Computed values

* Sn₃SiO₈ (Immm): r2SCAN E_form -2.02 eV/atom
* MnP-type IrSi (Pnma): r2SCAN E_form -0.73 eV/atom; vs observed: formation enthalpy = -128.8 kJ/mol (powder, high-temperature direct synthesis calorimetry)
* InPO₄·H₂O (P-1): r²SCAN+rVV10 E_form -1.91 eV/atom
* Hf₃Nb₂B₆ (Cmmm): r2SCAN E_form -0.89 eV/atom
* SrFeTeO₆ (C2): r²SCAN+U E_form -1.83 eV/atom
* Cs₂BiHgI₆ (Fm-3m): r²SCAN+rVV10 E_form -0.96 eV/atom
* In3Te2 (R-3m): r²SCAN+rVV10 E_form -0.23 eV/atom
* Dy5Mg2 (I4/mmm): PBEsol E_form -0.03 eV/atom
* CuVO₃ (C2/c): r²SCAN+U E_form -1.77 eV/atom
* CaNb₃O₆ (Immm): r²SCAN+rVV10 E_form -2.94 eV/atom
* Ba3Sc4O9 (R-3c): r2SCAN E_form -3.52 eV/atom
* Tb₅AgTl₄ (P4/mmm): r2SCAN E_form -0.45 eV/atom
* AgCuHgGeS₄ (I-4): r²SCAN+rVV10 E_form -0.34 eV/atom
* Ti₂Ge (P6₃/mmc): rev-vdW-DF2 E_form -0.58 eV/atom
* TaMoC (C2/m): r2SCAN E_form -0.41 eV/atom
* CaPd₂P₂ (I4/mmm): r2SCAN E_form -0.93 eV/atom
* Mg2GeSiP4 (I-4): r2SCAN E_form -0.46 eV/atom
* Co₃P (I-4): r2SCAN E_form -0.26 eV/atom
* Sc₄Sb₃S (Cmmm): r2SCAN E_form -1.31 eV/atom
* Sc2Mo (Cmcm): r2SCAN E_form 0.19 eV/atom
* Tb₂O₂Se (P-3m1): r²SCAN+rVV10 E_form -3.50 eV/atom
* CsCl-type NiIn: r2SCAN E_form -0.12 eV/atom; vs observed: NiIn (P6/mmm): formation enthalpy = -47.35 kJ/mol (298.15 K, experimental value quoted from Schmid)
* K₂MgO₂ (Ibam): r2SCAN E_form -1.89 eV/atom
* PrAg₂Sn₂ (I4/mmm): r²SCAN+rVV10 E_form -0.45 eV/atom
* Ti₃C₂ MXene (P6₃/mmc): r2SCAN E_form -0.81 eV/atom
* Li3NbS4 (P-43m): HSE06 E_form -1.27 eV/atom
* Zn3Al2 (R-3m): r2SCAN E_form 0.03 eV/atom
* Cu₂CdSiSe₃S (Cm): r2SCAN E_form -0.51 eV/atom
* La₃YO₆ (Ia-3): HSE06 E_form -3.56 eV/atom
* ScC (Pnma): r2SCAN E_form -0.59 eV/atom
* Mg5Pd2In4 (Pbam): r2SCAN E_form -0.38 eV/atom
* Magnéli phase V₆O₁₁: r²SCAN+rVV10 E_form -2.72 eV/atom; vs observed: formation enthalpy = -4096.8 kJ/mol (298 K)